Compound	Space group	System	Functional	Remark	Result	experiment
orthorhombic Nb2PdSi2	Immm	-	r²SCAN+rVV10	-	density of states N(E) averaged over approximately EF ± 0.2 eV 0.304 states/eV per atom	-
Cu4SSeTe2	P3m1	+2% biaxial strain in the (10-10) plane	HSE06 hybrid DFT	-	density of states N(E) averaged over approximately EF ± 0.2 eV 0.486 states/eV per atom; E_strain -1.701 meV/atom; average in-plane stress (tensile positive) -0.575 GPa	-
hexagonal Ti6HfAl	P-6m2	-	r2SCAN meta-GGA	-	density of states N(E) averaged over approximately EF ± 0.2 eV 0.814 states/eV per atom	-
FeSi	Pm-3m	+1% biaxial strain in the (111) plane	DFT (PBEsol)	-	density of states N(E) averaged over approximately EF ± 0.2 eV 0.339 states/eV per atom; average Fermi velocity 1.599 10⁵ m/s; E_strain 2.456 meV/atom; average in-plane stress (tensile positive) 3.900 GPa	-
hexagonal ScIn2	P6/mmm	-	DFT-LDA	-	density of states N(E) averaged over approximately EF ± 0.2 eV 0.498 states/eV per atom; average Fermi velocity 4.818 10⁵ m/s	-
tetragonal BeCu2SnTe4	I-42m	-	DFT-LDA	-	density of states N(E) averaged over approximately EF ± 0.2 eV 0.152 states/eV per atom	-
monoclinic Zr2TiPtSi4	Pm	on the lattice of Zr2TiNiSi4	r2SCAN meta-GGA	doubtful: the average over energy may be far from the value at the Fermi level itself, and can even change the other way	density of states N(E) averaged over approximately EF ± 0.2 eV 0.354 states/eV per atom	-
tetragonal VNb2Mn3	P4/mmm	on the lattice of TaNb2Mn3	HSE06 hybrid DFT	-	density of states N(E) averaged over approximately EF ± 0.2 eV 0.199 states/eV per atom	-
cubic BaMg	Fd-3m	-	r²SCAN+SOC	-	density of states N(E) averaged over approximately EF ± 0.2 eV 0.220 states/eV per atom	-
hexagonal TiTaAl	P6_3/mmc	-	MS2	-	density of states N(E) averaged over approximately EF ± 0.2 eV 0.388 states/eV per atom	-
tetragonal BaCdPt2Ga	I-4m2	-	r2SCAN meta-GGA	-	density of states N(E) averaged over approximately EF ± 0.2 eV 0.464 states/eV per atom	-
orthorhombic Ti5Pd	Cmmm	+3% uniaxial strain along [100]	BEEF-vdW	-	density of states N(E) averaged over approximately EF ± 0.2 eV 1.548 states/eV per atom; E_strain 1.798 meV/atom; uniaxial stress (tension positive) 1.689 GPa	-
cubic nickel(III) fluoride (NiF3)	Pm-3m	on the lattice of TiF3	r²SCAN+rVV10	doubtful	density of states N(E) averaged over approximately EF ± 0.2 eV 1.195 states/eV per atom; highest spin magnetic moment among all atomic sites 1.397 μB	-
tetragonal Co2HfSi2	I4/mmm	at 6 GPa	DFT (PBEsol)	-	density of states N(E) averaged over approximately EF ± 0.2 eV 0.476 states/eV per atom; shear modulus (VRH average) 124.5 GPa; VRH-averaged elastic modulus E 316.9 GPa; elastic modulus C11 360.4 GPa; elastic modulus C12 165.9 GPa; elastic modulus C13 162.0 GPa	-
NiPt	R-3m	+2.25% biaxial strain in the (10-10) plane, other dimensions held	rev-vdW-DF2	-	density of states N(E) averaged over approximately EF ± 0.2 eV 1.579 states/eV per atom; average Fermi velocity 3.110 10⁵ m/s; electron spin polarization in an energy window around EF -67.26 %; highest spin magnetic moment among all atomic sites 0.775 μB	unstrained Ni0.5Pt0.5 (alloy, Fm-3m): ordered moment = 0.28 μB (for Ni, magnetic diffuse neutron scattering)
hexagonal CrSnO2	P6_3/mmc	+0.75% biaxial strain in the (11-20) plane	DFT (PBEsol)	doubtful: the average over energy may be far from the value at the Fermi level itself, and can even change the other way	density of states N(E) averaged over approximately EF ± 0.2 eV 0.149 states/eV per atom; electron spin polarization in an energy window around EF 33.28 %	-
cubic Mn3Sn	Fm-3m	-	r²SCAN+rVV10	not the ground state	density of states N(E) averaged over approximately EF ± 0.2 eV 0.781 states/eV per atom; average Fermi velocity 3.842 10⁵ m/s; electron spin polarization in an energy window around EF -53.82 %; highest spin magnetic moment among all atomic sites 3.916 μB	Mn3Sn (P63/mmc): ordered moment = 2.54 μB (single crystal, for Mn, single-crystal neutron diffraction at 300 K)
cubic gold (Au)	Fm-3m	+3% biaxial strain in the (111) plane	r²SCAN+rVV10	-	density of states N(E) averaged over approximately EF ± 0.2 eV 0.271 states/eV per atom; average Fermi velocity 14.27 10⁵ m/s; ħω_p (directional average) 9.082 eV; basal-plane Drude plasma energy ħω_p 9.013 eV; ωp ∥ c 9.217 eV; direction-averaged ρλ 8.588 10⁻¹⁶ Ω m²	unstrained Au (Fm-3m): plasma energy = 8.6 eV (Drude fit to optical data), plasma energy = 8.9 eV (Drude fit with constant interband permittivity), plasma energy = 9.02 eV (Drude fit to measurements, epsilon infinity taken as 1)
orthorhombic RhPt	Pmmn	-	r2SCAN meta-GGA	-	density of states N(E) averaged over approximately EF ± 0.2 eV 1.610 states/eV per atom; average Fermi velocity 3.365 10⁵ m/s; ħω_p (directional average) 7.369 eV; direction-averaged ρλ 4.243 10⁻¹⁶ Ω m²; relative energy vs. the P4/mmm polymorph -2.76 meV/atom	-
Ti3Ni2Zn3	P-62m	on the lattice of Ti3Ni2Au3	r2SCAN meta-GGA	-	density of states N(E) averaged over approximately EF ± 0.2 eV 0.789 states/eV per atom	-
tetragonal BaZnSnSi2	I-4m2	-	vdW-DF3-opt1	-	density of states N(E) averaged over approximately EF ± 0.2 eV 0.402 states/eV per atom	-
TaAgNiCu	I-4m2	on the lattice of TaRhNiCu	r²SCAN+rVV10	-	density of states N(E) averaged over approximately EF ± 0.2 eV 0.687 states/eV per atom; average Fermi velocity 2.478 10⁵ m/s; electron spin polarization in an energy window around EF -18.29 %; highest spin magnetic moment among all atomic sites 0.271 μB	-
tetragonal SrMg2Sn2	I4/mmm	-	HSE06 hybrid DFT	-	density of states N(E) averaged over approximately EF ± 0.2 eV 0.367 states/eV per atom; shear modulus (VRH average) 3.84 GPa; VRH-averaged elastic modulus E 11.07 GPa; elastic modulus C11 36.74 GPa; elastic modulus C12 24.18 GPa; elastic modulus C13 34.89 GPa	-
hexagonal VCuNi	P-6m2	on the lattice of VPtNi	DFT-LDA	-	density of states N(E) averaged over approximately EF ± 0.2 eV 1.015 states/eV per atom; average Fermi velocity 2.640 10⁵ m/s	-